Calculated properties

V₃PtB₄ [Pmmm], +3% equibiaxial strain in (001) by r2SCAN meta-GGA -> average volume per atom 9.8 A^3/atom
Ti₃Pd₂PtGe₂Si [Amm2] by PET-OMat-S (machine-learned potential) -> average volume per atom 15.5 A^3/atom
RbKCu4Cl4I2 [Pm] by PET-MAD-S 1.6 (machine-learned potential) -> average volume per atom 26.6 A^3/atom
CaLaAl4 [F-43m] by r2SCAN meta-GGA -> average volume per atom 21.8 A^3/atom
NaF₅ [I4₁/amd], pressurized to 5 GPa by DFT (PBEsol) -> average volume per atom 11.7 A^3/atom
CO₂ [Pa-3], pressurized to 2 GPa by DFT-LDA -> average volume per atom 11.3 A^3/atom; vs measured: CO2 (Pa-3) at ambient pressure: volume 14.82 Å³/atom (150 K, diffraction)
ZrTiSe2Te2 [P3m1], at 3 GPa by r2SCAN+D3(BJ) -> average volume per atom 24.4 A^3/atom
Ge₂SnSi₃C₆ [P1] by SevenNet-l3i5 (machine-learned potential) -> average volume per atom 12.4 A^3/atom
C24H12Cl4N4O2S8 [P-1] by DFT-LDA -> average volume per atom 11.7 A^3/atom; vs measured: volume 13.26 Å³/atom (293 K, diffraction)
T′-La2CuO4 [I4/mmm] by MACE-MPA-0 (machine-learned potential) -> average volume per atom 14.7 A^3/atom; vs measured: La2CuO4 (Cmce): volume 13.58 Å³/atom (diffraction)
Mn3B7O13Br [F-43c], spins parallel by DFT (PBEsol) -> average volume per atom 9.5 A^3/atom; vs measured: Mn3B7O13Br (Pca21): volume 9.70 Å³/atom (diffraction)
B-type Sc2O3 [C2/m] by HSE06 hybrid DFT -> average volume per atom 11.0 A^3/atom; vs measured: Sc2O3 (Ia-3): volume 11.80 Å³/atom (diffraction)
Ti4Si3Ge [P2/m], +4.5% uniaxial strain along [100] by WC -> average volume per atom 15.1 A^3/atom
WCoGe [Pnma] by MACE-MPA-0 (machine-learned potential) -> average volume per atom 13.3 A^3/atom
LiO₂Cl [Cmcm] by rev-vdW-DF2 -> average volume per atom 13.9 A^3/atom; vs measured: LiO2Cl (P42/ncm): volume 14.35 Å³/atom (293 K, diffraction)
Ag₃Cl₅ [C2/m], +1% uniaxial deformation along [010] by PET-OMat-S (machine-learned potential) -> average volume per atom 27.2 A^3/atom
pyrite-type PbO2 [Pa-3], -1% biaxial strain in the (001) plane by mBEEF -> average volume per atom 12.9 A^3/atom; vs measured: unstrained PbO2 (P42/mnm): volume 13.88 Å³/atom (diffraction)
PtIrCu₂Al₆ [P3m1] by MACE-MPA-0 (machine-learned potential) -> average volume per atom 15.5 A^3/atom
In₂GeS₅ [P1] by DFT (PBEsol) -> average volume per atom 27.3 A^3/atom
RbGeTe₂ [I4/mcm] by PET-OMat-S (machine-learned potential) -> average volume per atom 36.5 A^3/atom
CoPtTi₂Si₄ [Pm] by MACE-MPA-0 (machine-learned potential) (remark: doubtful: it relaxed to a cell whose proportions differ from the given one's by over 8%) -> average volume per atom 14.4 A^3/atom
TiCo5Pt4 [P4/mmm] by DFT (PBEsol) -> average volume per atom 12.9 A^3/atom
CSe₂ [P-3m1] by rVV10 -> average volume per atom 17.6 A^3/atom
In₃Ag₂Co₂Sb₃ [P3m1], -2.4% uniaxial deformation along [1-100] by r2SCAN+SOC -> average volume per atom 21.2 A^3/atom